When alpha-CsCl in Pm-3m (+1.5% biaxial strain in the (001) plane, other dimensions held) is calculated with PBE, the mean electronic relative permittivity is 2.695, the long-wavelength refractive index (mean over directions) is 1.642 and the birefringence (extraordinary less ordinary index) is -0.002. In the lab, unstrained CsCl (Pm-3m) shows an electronic permittivity of 2.63 (290 K). In the lab, unstrained CsCl (cubic, Pm-3m) shows a refractive index of 1.64 (single crystal, at 589 nm, 298 K).
We ran r2SCAN+D3(BJ) on PdLi2O2 in #71 (biaxial ε_∥ = +3%, (100) plane) and found that its mean electronic relative permittivity is 4.755.
We ran PBEsol on HfO2 in P42/nmc (+2% biaxial strain in the (001) plane) and found that its mean electronic relative permittivity is 5.016, its long-wavelength refractive index (mean over directions) is 2.240 and its birefringence (extraordinary less ordinary index) is -0.158. Experiment gives unstrained HfO2 (phase not stated) an electronic permittivity of 4 (from refractive index squared) and a refractive index of 2.08 (at 600 nm, 298 K).
When ordered In0.5Al0.5N in #156 (-0.5% [0001] uniaxial strain) is calculated with PBEsol (remark: doubtful), the mean electronic relative permittivity is 6.329.
When rubidium hexafluorozirconate in #164 is calculated with PBE, the mean electronic relative permittivity is 2.152, the long-wavelength refractive index (mean over directions) is 1.467 and the birefringence (extraordinary less ordinary index) is -0.017.
We ran LDA on Li4NCl in #166 (biaxial ε_∥ = -3%, (0001) plane) and found that its mean electronic relative permittivity is 4.129.
We ran PBE+D3(BJ) on CdI2-type nickel dioxide (biaxial ε_∥ = +0.5%, (0001) plane) (remark: doubtful) and found that its mean electronic relative permittivity is 13.28.
When Al2AsP in P-4m2 (-1.5% uniaxial strain along [110], other dimensions held) is calculated with PBE+D3(BJ), the mean electronic relative permittivity is 8.781.
When Ga3InSe3S in #156 is calculated with PBE+D3(BJ) (remark: doubtful), the mean electronic relative permittivity is 7.903.
We ran PBE+D3(BJ) on ZrHfS3Se in #156 (remark: doubtful) and found that its mean electronic relative permittivity is 11.16.
When Al4GaPAs4 in #160 (biaxial ε_∥ = +1%, (0001) plane) is calculated with PBE (remark: doubtful), the mean electronic relative permittivity is 10.06 and the long-wavelength refractive index (mean over directions) is 3.172.
When potassium bromide in #225 (at the lattice parameters of KCl) is calculated with PBEsol, the mean electronic relative permittivity is 2.811, the long-wavelength refractive index (mean over directions) is 1.677 and the birefringence (extraordinary less ordinary index) is 0.000. When unstrained KBr (Fm-3m) is measured, the refractive index is 1.56 (at 632 nm). When unstrained KBr (NaCl type, Fm-3m) is measured, the electronic permittivity is 2.33.
When ordered Mg0.75Zn0.25O in #221 (sheared by +0.75% between the [001] and [110] axes) is calculated with revPBE+U+D4, the mean electronic relative permittivity is 3.658 and the long-wavelength refractive index (mean over directions) is 1.913.
We ran PBE on ZnPbTe2 in #115 (remark: doubtful) and found that its mean electronic relative permittivity is 10.12 and its long-wavelength refractive index (mean over directions) is 3.181.
When rock-salt calcium sulfide in #225 is calculated with PBEsol, the mean electronic relative permittivity is 5.211, the long-wavelength refractive index (mean over directions) is 2.283 and the birefringence (extraordinary less ordinary index) is 0.000.
We ran PBEsol on ZnCa2N2 in #139 (biaxial ε_∥ = +1.6%, (001) plane) (remark: doubtful) and found that its mean electronic relative permittivity is 6.396 and its long-wavelength refractive index (mean over directions) is 2.529.
When Na6S5O in #157 ((0001) plane strained biaxially by -1.5%, remaining dimensions unchanged) is calculated with PBE, the mean electronic relative permittivity is 3.661 and the long-wavelength refractive index (mean over directions) is 1.913.
When Li2PdSe2 in Immm is calculated with PBE (remark: doubtful), the mean electronic relative permittivity is 9.371 and the long-wavelength refractive index (mean over directions) is 3.061.
When Al2Ga2P3As in #38 (sheared by +5.4% between the [001] and [010] axes) is calculated with PBEsol (remark: doubtful), the mean electronic relative permittivity is 10.01 and the long-wavelength refractive index (mean over directions) is 3.163.
When Zr3Si5C8 in #156 (-1% [0001] uniaxial strain) is calculated with PBE (remark: doubtful), the mean electronic relative permittivity is 12.94 and the long-wavelength refractive index (mean over directions) is 3.597.
When ordered MgSe0.25Te0.75 in #156 is calculated with LDA, the mean electronic relative permittivity is 5.471.
We ran PBE on rutile (titanium dioxide) (-0.8% [001] uniaxial strain) and found that its mean electronic relative permittivity is 7.863 and its long-wavelength refractive index (mean over directions) is 2.804. In the lab, unstrained TiO2 (rutile, P42/mnm) shows an electronic permittivity of 7 (single crystal, direction not clearly stated) and a refractive index of 2.9 (larger of the two principal indices).
When sodium chloride is calculated with PBE+D3(BJ), the mean electronic relative permittivity is 2.535, the long-wavelength refractive index (mean over directions) is 1.592 and the birefringence (extraordinary less ordinary index) is 0.000. As measured, NaCl (Fm-3m) has an electronic permittivity of 2.25 (table mostly at 300 K) and a refractive index of 1.53 (at 520 nm).
When SnSi4C5 in Imm2 (+1% biaxial strain in the (001) plane) is calculated with PBEsol (remark: doubtful), the mean electronic relative permittivity is 7.793 and the long-wavelength refractive index (mean over directions) is 2.792.
When BaSrTi2O6 in P4/mmm is calculated with PBEsol, the mean electronic relative permittivity is 6.580 and the long-wavelength refractive index (mean over directions) is 2.565. Measurements on Ba0.5Sr0.5TiO3 (alloy, Pm-3m) find an electronic permittivity of 5.72 (298 K, square of refractive index, film deposited at 40% OMR, refractive index squared) and a refractive index of 2.37 (film, at 600 nm, 298 K).
When Y2Si2O5Se2 in #139 (pressure: 4 GPa) is calculated with PBEsol (remark: doubtful), the mean electronic relative permittivity is 6.500 and the long-wavelength refractive index (mean over directions) is 2.550.
We ran PBEsol on antiferrodistortive strontium titanate and found that its mean electronic relative permittivity is 6.374 and its long-wavelength refractive index (mean over directions) is 2.525. In experiments on SrTiO3 (Pm-3m), the refractive index is 2.49 (average index). In experiments on SrTiO3 (cubic perovskite, Pm-3m), the electronic permittivity is 5.1 (single crystal, ellipsometry).
When α-cadmium indium selenide (uniaxially strained by -3.6% along [100], zero transverse strain) is calculated with PBEsol (remark: doubtful), the mean electronic relative permittivity is 8.318 and the long-wavelength refractive index (mean over directions) is 2.884.
We ran PBEsol+U on CdZn2SSe2 in P3m1 (remark: doubtful) and found that its mean electronic relative permittivity is 6.870 and its long-wavelength refractive index (mean over directions) is 2.621.
When YOBiS2 in #129 is calculated with PBE+D3(BJ) (remark: doubtful), the mean electronic relative permittivity is 13.91 and the long-wavelength refractive index (mean over directions) is 3.730.
We ran PBEsol on rutile-type BeF2 in P42/mnm and found that its mean electronic relative permittivity is 2.329, its long-wavelength refractive index (mean over directions) is 1.526 and its birefringence (extraordinary less ordinary index) is 0.016. Experimentally, BeF2 (amorphous, glass) has a refractive index of 1.27 (at 589 nm).
When rock-salt lead telluride in #225 (biaxial ε_∥ = -1%, (110) plane) is calculated with LDA (remark: doubtful), the mean electronic relative permittivity is 29.11 and the long-wavelength refractive index (mean over directions) is 5.396. Measurements on unstrained PbTe (Fm-3m) find a refractive index of 5.48 (at 18520 nm). Measurements on unstrained PbTe (NaCl type, Fm-3m) find an electronic permittivity of 32.8 (300 K).